Relaxed structures from a DFT study of Ag on C's site in C (Fd-3m)

They can include metastable forms and reference structures, such as a clean host or a free molecule. Learned potentials proposed many of the starting structures, and made any amorphous part.

A periodic cell (AgC127, charge -1, net moment 2 μB), relaxed in HSE06:
128
Lattice="7.1195 -7.1195 0 7.1195 0 7.1195 0 -7.1195 7.1195" pbc="T T T"
C 4.875 -3.983 1.326
C 3.142 -2.255 1.33
C 6.491 -5.61 1.512
C 1.515 -0.678 1.57
C 3.999 -4.894 2.224
C 2.226 -3.127 2.228
C 7.587 -8.51 2.28
C 5.756 -6.659 2.255
C 6.679 -7.57 3.123
C 4.875 -5.792 3.135
C 8.454 -5.792 3.122
C 3.116 -4.008 3.109
C 6.68 -3.982 3.136
C 4.898 -2.224 3.111
C 3.143 -0.442 3.144
C 1.326 -2.263 3.151
C 7.568 -10.235 4.002
C 5.782 -8.454 4.007
C 9.346 -8.46 4.016
C 4.007 -6.671 3.998
C 7.562 -6.677 4.008
C 2.226 -4.889 3.989
C 5.782 -4.894 4.01
C 4.005 -3.115 4.002
C 6.675 -9.344 4.893
C 4.892 -7.564 4.895
C 8.455 -7.566 4.898
C 3.143 -5.788 4.861
C 6.675 -5.786 4.897
C 10.236 -5.786 4.894
C 1.326 -3.967 4.854
C 4.898 -4.006 4.894
C 8.456 -4.006 4.894
C 3.116 -2.222 4.896
C 6.679 -2.248 4.869
C 4.875 -0.438 4.869
C 7.587 -11.959 5.725
C 2.253 -6.639 5.737
C 5.782 -10.23 5.783
C 9.346 -10.222 5.776
C 3.998 -8.45 5.787
C 7.562 -8.453 5.785
C 11.119 -8.455 5.781
C 5.782 -6.675 5.785
C 9.343 -6.675 5.785
C 4.011 -4.891 5.778
C 7.563 -4.896 5.784
C 5.782 -3.122 5.781
C 1.514 -5.552 6.435
C 6.491 -0.62 6.493
C 6.679 -11.116 6.667
C 4.892 -9.343 6.673
C 8.455 -9.34 6.671
C 3.11 -7.558 6.678
C 6.673 -7.564 6.673
C 10.234 -7.564 6.673
C 4.894 -5.785 6.672
C 8.455 -5.785 6.673
C 12.014 -5.788 6.675
C 3.142 -3.975 6.675
C 6.674 -4.008 6.673
C 10.236 -4.007 6.673
C 4.875 -2.247 6.678
C 8.453 -2.233 6.679
C 9.372 -11.972 7.526
C 12.876 -8.484 7.546
Ag 7.646 -13.794 7.562
C 5.757 -11.985 7.578
C 4.006 -10.239 7.566
C 7.562 -10.23 7.56
C 11.126 -10.23 7.559
C 2.252 -8.497 7.598
C 5.782 -8.453 7.562
C 9.343 -8.453 7.562
C 4 -6.675 7.562
C 7.562 -6.675 7.562
C 11.123 -6.675 7.562
C 5.782 -4.897 7.562
C 9.343 -4.897 7.562
C 7.562 -3.12 7.565
C 8.453 -11.117 8.445
C 12.014 -7.562 8.45
C 3.11 -5.791 8.446
C 6.674 -9.341 8.451
C 10.236 -9.343 8.451
C 4.894 -7.565 8.452
C 8.455 -7.564 8.451
C 6.673 -5.785 8.451
C 10.234 -5.785 8.451
C 4.892 -4.007 8.452
C 8.455 -4.01 8.453
C 6.679 -2.234 8.457
C 11.117 -12.019 9.338
C 5.782 -10.227 9.344
C 9.341 -10.233 9.339
C 12.902 -10.239 9.341
C 4.011 -8.459 9.347
C 7.563 -8.453 9.34
C 11.124 -8.453 9.34
C 5.782 -6.675 9.34
C 9.343 -6.674 9.34
C 7.562 -4.897 9.34
C 9.373 -13.83 9.387
C 7.548 -11.985 9.373
C 10.232 -11.126 10.23
C 8.456 -9.343 10.23
C 12.015 -9.345 10.232
C 6.675 -7.564 10.228
C 10.236 -7.564 10.23
C 4.893 -5.785 10.23
C 8.455 -5.784 10.226
C 6.675 -4.006 10.231
C 11.126 -13.798 11.126
C 9.342 -12.018 11.124
C 12.902 -12.015 11.117
C 7.565 -10.235 11.122
C 11.121 -10.235 11.122
C 5.782 -8.456 11.114
C 9.342 -8.452 11.12
C 7.562 -6.673 11.116
C 12.015 -11.124 12.012
C 10.232 -9.343 12.013
C 8.454 -7.558 12.003
C 6.679 -5.78 12.001
C 12.875 -13.81 12.87
C 11.124 -12.016 12.904
C 9.341 -10.236 12.905
C 7.548 -8.484 12.871

A periodic cell (AgC127, charge -2, net moment 1 μB), relaxed in HSE06 with forces of up to 0.18 eV/Å left:
128
Lattice="7.1195 -7.1195 0 7.1195 0 7.1195 0 -7.1195 7.1195" pbc="T T T"
C 4.868 -3.981 1.324
C 3.147 -2.256 1.323
C 6.458 -5.616 1.509
C 1.552 -0.66 1.554
C 3.992 -4.894 2.224
C 2.227 -3.123 2.226
C 7.601 -8.489 2.259
C 5.741 -6.654 2.257
C 6.681 -7.565 3.112
C 4.866 -5.794 3.139
C 8.454 -5.794 3.112
C 3.113 -4.008 3.11
C 6.679 -3.988 3.13
C 1.325 -2.255 3.143
C 4.898 -2.223 3.111
C 3.149 -0.436 3.145
C 7.572 -10.234 4.003
C 5.787 -8.452 4.003
C 9.346 -8.458 4.011
C 4.007 -6.674 3.997
C 7.562 -6.676 4.003
C 2.227 -4.892 3.993
C 5.78 -4.895 4.009
C 4.003 -3.115 4.002
C 6.677 -9.345 4.892
C 4.897 -7.566 4.893
C 8.454 -7.565 4.894
C 3.149 -5.794 4.859
C 6.675 -5.785 4.894
C 10.232 -5.784 4.891
C 1.326 -3.975 4.862
C 4.898 -4.007 4.894
C 8.454 -4.004 4.892
C 3.113 -2.222 4.895
C 6.679 -2.242 4.875
C 4.866 -0.436 4.866
C 7.601 -11.98 5.746
C 2.268 -6.639 5.741
C 5.787 -10.235 5.785
C 9.346 -10.226 5.779
C 4.004 -8.45 5.787
C 7.564 -8.455 5.783
C 11.112 -8.456 5.781
C 5.785 -6.676 5.783
C 9.339 -6.674 5.782
C 4.014 -4.891 5.778
C 7.563 -4.895 5.783
C 5.78 -3.121 5.782
C 1.552 -5.57 6.45
C 6.459 -0.614 6.496
C 6.68 -11.128 6.672
C 4.897 -9.345 6.672
C 8.454 -9.344 6.672
C 3.121 -7.56 6.677
C 6.676 -7.566 6.672
C 10.228 -7.563 6.673
C 4.9 -5.783 6.671
C 8.454 -5.784 6.672
C 12.005 -5.785 6.673
C 3.148 -3.974 6.681
C 6.676 -4.006 6.673
C 10.232 -4.004 6.672
C 4.868 -2.249 6.681
C 8.453 -2.223 6.681
C 9.386 -11.977 7.525
C 12.862 -8.485 7.54
Ag 7.614 -13.794 7.562
C 5.743 -11.984 7.584
C 4.007 -10.24 7.564
C 7.562 -10.237 7.56
C 11.126 -10.229 7.56
C 2.266 -8.492 7.599
C 5.785 -8.454 7.562
C 9.34 -8.456 7.562
C 4.011 -6.675 7.562
C 7.563 -6.675 7.562
C 11.117 -6.675 7.562
C 5.785 -4.895 7.562
C 9.34 -4.894 7.562
C 7.562 -3.113 7.564
C 8.453 -11.127 8.443
C 3.121 -5.789 8.447
C 6.676 -9.344 8.451
C 10.232 -9.346 8.453
C 4.899 -7.566 8.454
C 8.455 -7.566 8.452
C 12.005 -7.564 8.452
C 6.676 -5.784 8.452
C 10.229 -5.786 8.451
C 4.897 -4.004 8.453
C 8.454 -4.005 8.453
C 6.68 -2.223 8.453
C 11.124 -12.019 9.337
C 5.78 -10.228 9.342
C 9.338 -10.239 9.339
C 12.906 -10.234 9.34
C 4.013 -8.459 9.346
C 7.562 -8.455 9.341
C 11.119 -8.454 9.341
C 5.786 -6.674 9.341
C 9.34 -6.675 9.343
C 7.564 -4.895 9.342
C 9.387 -13.831 9.383
C 7.538 -11.999 9.36
C 10.234 -11.127 10.23
C 8.454 -9.345 10.232
C 12.016 -9.344 10.232
C 6.675 -7.564 10.23
C 10.232 -7.567 10.233
C 4.897 -5.784 10.231
C 8.454 -5.784 10.23
C 6.677 -4.004 10.232
C 11.126 -13.796 11.127
C 9.338 -12.017 11.119
C 12.907 -12.017 11.121
C 7.559 -10.234 11.122
C 11.122 -10.235 11.122
C 5.781 -8.455 11.115
C 9.338 -8.452 11.125
C 7.562 -6.673 11.122
C 12.017 -11.125 12.012
C 10.235 -9.342 12.014
C 8.454 -7.555 12.012
C 6.68 -5.784 12.012
C 12.86 -13.815 12.867
C 11.119 -12.015 12.902
C 9.338 -10.23 12.905
C 7.538 -8.47 12.884

A periodic cell (AgC127, charge -3), relaxed in HSE06 with forces of up to 0.19 eV/Å left:
128
Lattice="7.1195 -7.1195 0 7.1195 0 7.1195 0 -7.1195 7.1195" pbc="T T T"
C 4.867 -3.977 1.321
C 3.142 -2.253 1.321
C 6.465 -5.58 1.539
C 1.545 -0.659 1.548
C 3.994 -4.893 2.224
C 2.224 -3.123 2.225
C 7.597 -8.485 2.253
C 5.752 -6.64 2.254
C 6.68 -7.559 3.11
C 4.867 -5.796 3.141
C 8.453 -5.787 3.113
C 3.112 -4.008 3.11
C 6.686 -3.977 3.139
C 1.324 -2.253 3.14
C 4.897 -2.222 3.109
C 3.142 -0.433 3.14
C 7.573 -10.235 4.003
C 5.789 -8.45 4.001
C 9.345 -8.457 4.01
C 4.003 -6.67 4.001
C 7.564 -6.673 4.002
C 2.225 -4.893 3.994
C 5.781 -4.893 4.011
C 4.003 -3.115 4.002
C 6.676 -9.345 4.891
C 4.895 -7.566 4.891
C 8.454 -7.564 4.894
C 3.143 -5.797 4.865
C 6.675 -5.786 4.895
C 10.237 -5.785 4.892
C 1.325 -3.977 4.865
C 4.897 -4.008 4.895
C 8.458 -4.004 4.892
C 6.687 -2.253 4.865
C 3.112 -2.222 4.895
C 4.867 -0.434 4.864
C 2.256 -6.639 5.749
C 7.597 -11.984 5.751
C 5.79 -10.237 5.786
C 9.345 -10.226 5.781
C 7.564 -8.454 5.783
C 11.114 -8.456 5.781
C 4.003 -8.45 5.788
C 5.783 -6.675 5.783
C 9.342 -6.674 5.782
C 4.011 -4.893 5.78
C 7.564 -4.896 5.782
C 5.782 -3.124 5.78
C 1.545 -5.571 6.457
C 6.465 -0.65 6.466
C 6.68 -11.128 6.678
C 4.896 -9.346 6.671
C 8.454 -9.342 6.673
C 3.115 -7.561 6.676
C 6.675 -7.565 6.672
C 10.232 -7.563 6.672
C 4.897 -5.785 6.673
C 8.456 -5.784 6.672
C 12.017 -5.789 6.676
C 3.143 -3.978 6.684
C 6.676 -4.008 6.672
C 10.237 -4.005 6.672
C 4.868 -2.254 6.683
C 8.453 -2.226 6.675
C 9.377 -11.98 7.526
C 12.87 -8.486 7.528
Ag 7.58 -13.794 7.562
C 5.751 -11.983 7.597
C 4.003 -10.235 7.566
C 7.564 -10.235 7.563
C 11.123 -10.232 7.558
C 2.257 -8.488 7.598
C 5.784 -8.454 7.562
C 9.344 -8.455 7.562
C 4.003 -6.675 7.563
C 7.564 -6.675 7.563
C 11.124 -6.675 7.562
C 5.784 -4.895 7.562
C 9.343 -4.896 7.562
C 7.564 -3.115 7.561
C 8.453 -11.125 8.45
C 12.018 -7.56 8.448
C 3.115 -5.787 8.449
C 6.68 -2.223 8.447
C 6.676 -9.342 8.451
C 10.237 -9.345 8.453
C 4.897 -7.564 8.453
C 8.456 -7.566 8.453
C 6.675 -5.784 8.452
C 10.232 -5.786 8.451
C 4.896 -4.004 8.453
C 8.454 -4.008 8.451
C 11.124 -12.019 9.338
C 5.781 -10.225 9.343
C 9.34 -10.236 9.337
C 12.909 -10.233 9.338
C 4.011 -8.456 9.344
C 7.564 -8.454 9.342
C 11.127 -8.45 9.337
C 5.784 -6.675 9.342
C 9.343 -6.675 9.342
C 7.564 -4.895 9.342
C 9.376 -13.83 9.375
C 7.527 -11.98 9.377
C 10.235 -11.126 10.23
C 8.458 -9.345 10.233
C 12.018 -9.343 10.23
C 6.676 -7.564 10.23
C 10.237 -7.565 10.232
C 4.896 -5.784 10.233
C 8.454 -5.786 10.229
C 6.676 -4.004 10.232
C 11.123 -13.8 11.123
C 9.34 -12.019 11.121
C 12.909 -12.019 11.124
C 7.565 -10.235 11.121
C 11.124 -10.235 11.122
C 5.781 -8.456 11.113
C 9.34 -8.45 11.124
C 7.564 -6.676 11.123
C 12.018 -11.126 12.014
C 10.236 -9.343 12.013
C 8.452 -7.562 12.012
C 6.68 -5.79 12.015
C 12.871 -13.829 12.871
C 11.126 -12.019 12.906
C 9.341 -10.233 12.907
C 7.528 -8.489 12.867

A periodic cell (AgC127, charge +3), relaxed in HSE06 with forces of up to 0.21 eV/Å left:
128
Lattice="7.1195 -7.1195 0 7.1195 0 7.1195 0 -7.1195 7.1195" pbc="T T T"
C 4.864 -3.974 1.352
C 3.144 -2.253 1.354
C 1.544 -0.645 1.533
C 6.467 -5.566 1.552
C 3.99 -4.89 2.229
C 2.226 -3.125 2.23
C 7.576 -8.486 2.256
C 5.753 -6.667 2.259
C 6.683 -7.56 3.13
C 4.864 -5.768 3.146
C 8.452 -5.79 3.131
C 3.114 -4.003 3.116
C 6.652 -3.974 3.146
C 1.347 -2.253 3.144
C 4.894 -2.224 3.115
C 3.143 -0.463 3.143
C 7.563 -10.235 4.005
C 5.783 -8.455 4.008
C 9.346 -8.459 4.015
C 4.002 -6.68 4.006
C 7.564 -6.674 4.016
C 2.226 -4.89 3.994
C 5.779 -4.892 4.019
C 4.004 -3.115 4.005
C 6.678 -9.342 4.896
C 4.898 -7.562 4.897
C 8.456 -7.566 4.902
C 3.142 -5.767 4.868
C 6.675 -5.784 4.902
C 10.234 -5.785 4.897
C 1.346 -3.977 4.867
C 4.894 -4.005 4.895
C 8.456 -4.007 4.897
C 6.652 -2.255 4.864
C 3.114 -2.225 4.894
C 4.865 -0.46 4.864
C 7.574 -11.983 5.754
C 5.784 -10.231 5.784
C 9.346 -10.223 5.78
C 4.008 -8.456 5.782
C 7.563 -8.453 5.787
C 11.11 -8.458 5.78
C 2.254 -6.671 5.758
C 5.786 -6.675 5.787
C 9.342 -6.674 5.786
C 4.015 -4.891 5.781
C 7.565 -4.896 5.787
C 5.779 -3.129 5.782
C 1.541 -5.586 6.478
C 6.467 -0.663 6.458
C 6.682 -11.108 6.679
C 4.898 -9.342 6.675
C 8.457 -9.338 6.674
C 3.133 -7.56 6.678
C 6.677 -7.563 6.676
C 10.228 -7.565 6.674
C 4.902 -5.784 6.674
C 8.455 -5.786 6.676
C 11.998 -5.789 6.679
C 3.142 -3.977 6.656
C 6.675 -4.012 6.674
C 10.234 -4.007 6.675
C 4.864 -2.256 6.657
C 8.452 -2.241 6.679
Ag 7.54 -13.795 7.566
C 5.755 -11.982 7.569
C 9.373 -11.987 7.564
C 4.003 -10.233 7.557
C 7.564 -10.222 7.565
C 11.122 -10.235 7.571
C 2.255 -8.48 7.565
C 5.787 -8.453 7.563
C 9.342 -8.452 7.566
C 12.873 -8.487 7.56
C 4.016 -6.675 7.565
C 7.564 -6.674 7.564
C 11.113 -6.674 7.564
C 5.786 -4.897 7.566
C 9.342 -4.896 7.564
C 7.564 -3.126 7.564
C 11.999 -7.558 8.449
C 8.453 -11.106 8.45
C 6.675 -9.337 8.456
C 10.234 -9.342 8.453
C 4.903 -7.565 8.455
C 8.454 -7.562 8.453
C 3.133 -5.788 8.45
C 6.677 -5.785 8.453
C 10.228 -5.783 8.455
C 4.898 -4.007 8.453
C 8.456 -4.011 8.456
C 6.683 -2.241 8.45
C 11.127 -12.013 9.346
C 5.778 -10.22 9.347
C 9.346 -10.23 9.346
C 12.903 -10.237 9.345
C 4.016 -8.457 9.348
C 7.565 -8.452 9.342
C 11.121 -8.455 9.346
C 5.786 -6.673 9.343
C 9.342 -6.675 9.342
C 7.563 -4.896 9.343
C 9.375 -13.797 9.371
C 7.566 -11.982 9.374
C 10.236 -11.124 10.234
C 8.455 -9.341 10.232
C 12.018 -9.343 10.233
C 6.675 -7.565 10.227
C 10.234 -7.562 10.232
C 4.898 -5.785 10.232
C 8.457 -5.784 10.228
C 6.678 -4.006 10.233
C 11.122 -13.788 11.123
C 9.346 -12.013 11.127
C 12.904 -12.013 11.121
C 7.574 -10.234 11.125
C 11.125 -10.233 11.123
C 5.778 -8.457 11.111
C 9.346 -8.456 11.12
C 7.564 -6.675 11.113
C 12.018 -11.123 12.013
C 10.235 -9.344 12.015
C 8.453 -7.56 11.997
C 6.682 -5.79 11.998
C 12.874 -13.801 12.872
C 11.122 -12.011 12.901
C 9.346 -10.237 12.903
C 7.565 -8.485 12.873

A periodic cell (AgC127, charge +1), relaxed in HSE06:
128
Lattice="7.1195 -7.1195 0 7.1195 0 7.1195 0 -7.1195 7.1195" pbc="T T T"
C 4.887 -3.988 1.342
C 3.143 -2.253 1.352
C 6.528 -5.65 1.491
C 1.482 -0.7 1.622
C 4.008 -4.893 2.228
C 2.229 -3.128 2.239
C 7.573 -8.529 2.316
C 5.772 -6.672 2.256
C 6.678 -7.574 3.147
C 4.886 -5.781 3.136
C 8.457 -5.792 3.142
C 3.125 -4.004 3.113
C 6.671 -3.984 3.139
C 4.902 -2.222 3.118
C 1.335 -2.269 3.17
C 3.148 -0.45 3.16
C 7.564 -10.23 4.008
C 5.777 -8.454 4.021
C 9.35 -8.46 4.031
C 4.012 -6.67 4
C 7.563 -6.676 4.025
C 2.231 -4.881 3.986
C 5.787 -4.891 4.017
C 4.011 -3.111 4.008
C 1.335 -3.953 4.847
C 6.675 -9.34 4.903
C 4.89 -7.56 4.905
C 8.459 -7.564 4.911
C 3.148 -5.771 4.857
C 6.676 -5.783 4.908
C 10.238 -5.782 4.905
C 4.902 -4 4.899
C 8.457 -4.003 4.904
C 3.125 -2.217 4.904
C 6.671 -2.238 4.878
C 4.885 -0.441 4.88
C 7.573 -11.931 5.701
C 2.251 -6.633 5.724
C 5.777 -10.224 5.788
C 9.349 -10.213 5.778
C 3.992 -8.447 5.793
C 7.562 -8.449 5.793
C 11.128 -8.448 5.789
C 5.781 -6.671 5.793
C 9.346 -6.671 5.794
C 4.016 -4.885 5.779
C 7.565 -4.893 5.793
C 5.788 -3.116 5.788
C 1.482 -5.522 6.396
C 6.529 -0.571 6.526
C 6.682 -11.103 6.667
C 4.891 -9.336 6.68
C 8.459 -9.333 6.676
C 6.674 -7.56 6.68
C 10.238 -7.56 6.68
C 3.105 -7.547 6.687
C 4.894 -5.78 6.678
C 8.457 -5.782 6.681
C 12.014 -5.784 6.68
C 3.143 -3.969 6.665
C 6.676 -4.005 6.681
C 10.237 -4.004 6.681
C 4.887 -2.234 6.675
C 8.453 -2.234 6.69
C 9.361 -11.963 7.532
Ag 7.774 -13.79 7.568
C 5.778 -11.998 7.569
C 4.011 -10.237 7.569
C 7.563 -10.221 7.563
C 11.13 -10.223 7.567
C 2.242 -8.497 7.604
C 12.898 -8.463 7.567
C 5.781 -8.448 7.568
C 9.345 -8.448 7.567
C 3.999 -6.671 7.568
C 7.563 -6.671 7.568
C 11.126 -6.671 7.568
C 5.781 -4.893 7.568
C 9.346 -4.893 7.569
C 7.562 -3.12 7.574
C 8.453 -11.108 8.446
C 3.105 -5.794 8.449
C 6.676 -9.336 8.455
C 10.237 -9.338 8.455
C 4.894 -7.561 8.459
C 8.457 -7.559 8.455
C 12.014 -7.557 8.457
C 6.674 -5.781 8.456
C 10.238 -5.782 8.456
C 4.891 -4.005 8.456
C 8.458 -4.008 8.46
C 6.682 -2.238 8.47
C 11.111 -12.014 9.343
C 5.788 -10.226 9.348
C 9.344 -10.228 9.344
C 12.897 -10.237 9.348
C 11.126 -8.451 9.347
C 7.565 -8.448 9.343
C 5.781 -6.67 9.343
C 9.346 -6.67 9.343
C 7.562 -4.892 9.344
C 9.371 -13.828 9.413
C 7.569 -11.997 9.371
C 4.016 -8.456 9.357
C 10.23 -11.123 10.236
C 8.457 -9.338 10.232
C 12.013 -9.342 10.24
C 6.676 -7.558 10.228
C 10.239 -7.559 10.232
C 4.89 -5.781 10.231
C 8.459 -5.778 10.226
C 6.674 -4.001 10.233
C 11.132 -13.79 11.137
C 9.345 -12.012 11.136
C 12.896 -12.007 11.115
C 7.574 -10.231 11.128
C 11.119 -10.23 11.128
C 5.787 -8.45 11.119
C 9.345 -8.449 11.12
C 7.563 -6.665 11.111
C 12.013 -11.119 12.016
C 10.23 -9.338 12.019
C 8.457 -7.55 11.994
C 6.678 -5.768 11.989
C 12.891 -13.789 12.88
C 11.126 -12.01 12.909
C 9.344 -10.232 12.911
C 7.569 -8.464 12.885

A periodic cell (AgC127, charge +1), relaxed in HSE06 with forces of up to 0.14 eV/Å left:
128
Lattice="7.1195 -7.1195 0 7.1195 0 7.1195 0 -7.1195 7.1195" pbc="T T T"
C 4.874 -3.98 1.341
C 3.149 -2.251 1.345
C 6.484 -5.627 1.503
C 1.546 -0.674 1.582
C 3.998 -4.89 2.231
C 2.23 -3.123 2.235
C 7.584 -8.498 2.28
C 5.75 -6.665 2.261
C 6.681 -7.563 3.133
C 4.873 -5.78 3.142
C 8.457 -5.79 3.131
C 3.118 -4.002 3.116
C 6.667 -3.983 3.138
C 4.9 -2.221 3.118
C 1.336 -2.255 3.154
C 3.151 -0.445 3.153
C 7.568 -10.23 4.008
C 5.785 -8.452 4.013
C 9.35 -8.456 4.022
C 4.01 -6.673 4.003
C 7.565 -6.673 4.017
C 2.231 -4.885 3.994
C 5.783 -4.891 4.017
C 4.008 -3.111 4.008
C 6.678 -9.341 4.9
C 4.899 -7.561 4.9
C 8.458 -7.562 4.905
C 3.152 -5.777 4.864
C 6.678 -5.781 4.903
C 10.235 -5.781 4.9
C 1.336 -3.967 4.863
C 4.9 -4.001 4.899
C 8.456 -4.002 4.901
C 3.118 -2.22 4.901
C 6.667 -2.239 4.879
C 4.873 -0.442 4.874
C 7.584 -11.963 5.737
C 2.269 -6.651 5.739
C 5.785 -10.229 5.788
C 9.349 -10.218 5.782
C 4.007 -8.451 5.788
C 11.118 -8.452 5.786
C 7.565 -8.45 5.79
C 5.787 -6.672 5.79
C 9.343 -6.67 5.79
C 4.02 -4.887 5.783
C 7.565 -4.891 5.79
C 5.784 -3.118 5.788
C 1.546 -5.548 6.435
C 6.484 -0.595 6.514
C 6.683 -11.112 6.676
C 4.899 -9.34 6.678
C 8.458 -9.336 6.677
C 3.128 -7.555 6.682
C 6.678 -7.561 6.679
C 10.232 -7.561 6.678
C 4.903 -5.78 6.677
C 8.456 -5.781 6.679
C 12.001 -5.782 6.678
C 3.149 -3.97 6.672
C 6.678 -4.004 6.679
C 10.234 -4.001 6.679
C 4.874 -2.242 6.675
C 8.455 -2.228 6.688
C 9.384 -11.969 7.548
Ag 7.652 -13.79 7.568
C 5.754 -11.986 7.575
C 4.01 -10.235 7.566
C 7.565 -10.225 7.565
C 11.129 -10.226 7.57
C 2.264 -8.491 7.588
C 12.874 -8.475 7.562
C 5.787 -8.45 7.567
C 9.343 -8.45 7.568
C 4.013 -6.67 7.568
C 7.565 -6.671 7.568
C 11.116 -6.67 7.568
C 5.787 -4.891 7.569
C 9.343 -4.892 7.568
C 7.565 -3.116 7.571
C 8.455 -11.113 8.448
C 6.678 -9.338 8.457
C 10.234 -9.34 8.457
C 4.903 -7.562 8.459
C 8.456 -7.561 8.457
C 12.001 -7.559 8.457
C 3.128 -5.786 8.455
C 6.678 -5.781 8.457
C 10.231 -5.78 8.458
C 4.899 -4.001 8.458
C 8.458 -4.005 8.46
C 6.683 -2.229 8.46
C 11.127 -12.01 9.348
C 5.784 -10.224 9.348
C 9.344 -10.231 9.347
C 12.905 -10.232 9.348
C 11.12 -8.452 9.349
C 7.565 -8.45 9.346
C 5.787 -6.669 9.346
C 9.343 -6.671 9.346
C 7.565 -4.891 9.346
C 9.388 -13.81 9.397
C 7.561 -11.997 9.365
C 4.02 -8.454 9.353
C 10.235 -11.122 10.237
C 8.456 -9.339 10.235
C 12.016 -9.341 10.238
C 6.677 -7.56 10.233
C 10.235 -7.56 10.236
C 4.899 -5.78 10.237
C 8.458 -5.779 10.231
C 6.679 -4 10.236
C 11.129 -13.788 11.133
C 9.344 -12.01 11.13
C 12.904 -12.008 11.123
C 7.57 -10.23 11.128
C 11.123 -10.23 11.128
C 5.783 -8.45 11.119
C 9.344 -8.451 11.125
C 7.565 -6.668 11.119
C 12.016 -11.12 12.017
C 10.235 -9.339 12.019
C 8.457 -7.551 12.005
C 6.681 -5.778 12.004
C 12.87 -13.796 12.875
C 11.12 -12.008 12.907
C 9.344 -10.23 12.909
C 7.561 -8.464 12.89

A periodic cell (AgC127, net moment 1 μB), relaxed in HSE06 with forces of up to 0.16 eV/Å left:
128
Lattice="7.1195 -7.1195 0 7.1195 0 7.1195 0 -7.1195 7.1195" pbc="T T T"
C 4.874 -3.982 1.33
C 3.14 -2.253 1.334
C 6.501 -5.605 1.518
C 1.527 -0.675 1.571
C 3.997 -4.892 2.223
C 2.224 -3.126 2.227
C 7.575 -8.504 2.275
C 5.754 -6.659 2.256
C 6.675 -7.565 3.125
C 4.873 -5.787 3.135
C 8.451 -5.786 3.125
C 3.115 -4.006 3.109
C 6.676 -3.978 3.138
C 1.329 -2.259 3.147
C 4.896 -2.223 3.11
C 3.141 -0.444 3.143
C 7.563 -10.233 4.002
C 5.78 -8.453 4.007
C 9.344 -8.458 4.015
C 4.004 -6.671 3.999
C 7.561 -6.675 4.01
C 2.225 -4.888 3.989
C 5.781 -4.891 4.01
C 4.003 -3.114 4.002
C 6.673 -9.342 4.893
C 4.892 -7.562 4.894
C 8.454 -7.564 4.898
C 3.14 -5.784 4.861
C 6.673 -5.784 4.897
C 10.235 -5.784 4.894
C 1.328 -3.97 4.858
C 4.896 -4.005 4.893
C 8.454 -4.005 4.894
C 6.675 -2.25 4.864
C 3.115 -2.222 4.894
C 4.872 -0.44 4.867
C 7.579 -11.962 5.729
C 2.253 -6.647 5.737
C 5.781 -10.23 5.783
C 9.344 -10.221 5.776
C 3.999 -8.451 5.784
C 7.561 -8.452 5.784
C 11.116 -8.455 5.779
C 5.781 -6.674 5.784
C 9.342 -6.673 5.784
C 4.01 -4.89 5.777
C 7.562 -4.895 5.784
C 5.78 -3.123 5.779
C 1.517 -5.56 6.448
C 6.49 -0.631 6.482
C 6.678 -11.113 6.669
C 4.892 -9.341 6.672
C 8.454 -9.338 6.671
C 3.114 -7.556 6.675
C 6.673 -7.562 6.672
C 10.232 -7.563 6.672
C 4.895 -5.783 6.671
C 8.454 -5.784 6.673
C 12.012 -5.788 6.674
C 3.14 -3.974 6.671
C 6.673 -4.008 6.672
C 10.234 -4.005 6.672
C 4.871 -2.248 6.674
C 8.45 -2.235 6.674
C 9.372 -11.97 7.536
C 12.872 -8.486 7.545
Ag 7.628 -13.807 7.565
C 5.758 -11.983 7.576
C 4.004 -10.236 7.562
C 7.561 -10.226 7.56
C 11.123 -10.231 7.56
C 2.25 -8.493 7.582
C 5.781 -8.451 7.561
C 9.342 -8.451 7.562
C 4.002 -6.673 7.561
C 7.561 -6.673 7.561
C 11.121 -6.673 7.561
C 5.781 -4.895 7.562
C 9.342 -4.896 7.561
C 7.561 -3.121 7.563
C 8.452 -11.112 8.448
C 12.011 -7.561 8.448
C 3.114 -5.787 8.445
C 6.673 -9.339 8.451
C 10.234 -9.341 8.451
C 4.895 -7.563 8.452
C 8.454 -7.562 8.45
C 6.673 -5.784 8.45
C 10.233 -5.784 8.451
C 4.892 -4.005 8.451
C 8.454 -4.009 8.452
C 6.675 -2.235 8.453
C 11.118 -12.015 9.339
C 5.781 -10.225 9.343
C 9.342 -10.23 9.34
C 12.9 -10.237 9.341
C 4.011 -8.457 9.346
C 7.562 -8.451 9.339
C 11.122 -8.452 9.34
C 5.781 -6.673 9.339
C 9.342 -6.673 9.339
C 7.561 -4.895 9.339
C 9.372 -13.813 9.386
C 7.55 -11.977 9.379
C 10.231 -11.124 10.23
C 8.454 -9.341 10.229
C 12.013 -9.343 10.231
C 6.673 -7.563 10.226
C 10.235 -7.562 10.229
C 4.892 -5.784 10.229
C 8.454 -5.783 10.225
C 6.673 -4.005 10.23
C 11.123 -13.794 11.124
C 9.342 -12.014 11.125
C 12.9 -12.013 11.117
C 7.565 -10.233 11.12
C 11.121 -10.233 11.121
C 5.78 -8.456 11.111
C 9.342 -8.451 11.117
C 7.561 -6.672 11.113
C 12.014 -11.123 12.011
C 10.231 -9.342 12.012
C 8.452 -7.559 11.998
C 6.677 -5.782 11.999
C 12.872 -13.809 12.866
C 11.123 -12.014 12.903
C 9.342 -10.236 12.903
C 7.548 -8.49 12.862
